Simulation summary

crystal & symmetry & case & measured & theory & remark & result \\
\hline
GeSiO4 & Cmmm & pressure: 6 GPa & - & PBE0@PBE & - & calculated minimum direct band gap 6.129 eV \\
Na6Cl5Br & Cmmm & (010) in-plane biaxial strain of -1.5%, no out-of-plane cell relaxation & - & PBE & doubtful & harmonic mean of the directional hole effective masses 1.319 m_0 \\
Fe2PI & P3m1 & keeping the Mn2PI lattice & - & rev-vdW-DF2 & - & net magnetization 1.44 μ_B/atom \\
Fe & Fm-3m & AFM stacking of FM (001) layers & Fe (Fm-3m): volume = 11.58 Å³/atom (diffraction) & r2SCAN+rVV10 & - & atomic volume 11.2 Å3/atom \\
MnP-type PtSi & - & - & - & LDA & - & density of electronic states g(E) within roughly 0.2 eV on either side of the Fermi level 0.228 states/eV per atom \\
Ba2TaOsO6 & P4/mmm & - & - & rSCAN & - & density of electronic states g(E) within roughly 0.2 eV on either side of the Fermi level 0.181 states/eV per atom; spin polarization near the Fermi level -59.25 % \\
gaspéite (NiCO3) & - & [11-20] axis strained uniaxially by +1% & - & PBEsol & - & net magnetization 0.00 μ_B/atom \\
MoRu2 & Fd-3m & - & - & r2SCAN & - & atomic volume 14.7 Å3/atom \\
In2GaAlN4 & P3m1 & P3m1 chemical order, 10% hetero-pairs & - & PBE & doubtful: it includes the strain energy of another functional's geometry & configurational energy relative to the ordered P3m1 structure containing 40% unlike pairs 0.087 meV/atom \\
Ti3Zn & Pmm2 & +0.75% biaxial strain in the (001) plane & - & PBE & - & density of electronic states g(E) within roughly 0.2 eV on either side of the Fermi level 1.097 states/eV per atom; avg. Fermi velocity v_F 1.410 10⁵ m/s; strain-induced change in total energy 0.719 meV/atom; ⟨σ_∥⟩ (tension positive) 1.418 GPa \\
LaYAl2O6 & R32 & - & - & r2SCAN & - & calculated minimum direct band gap 5.174 eV \\
Hf2ZrNbO8 & Cmmm & - & - & MACE-MPA-0 (machine-learned potential) & - & bulk modulus B_0 204 GPa \\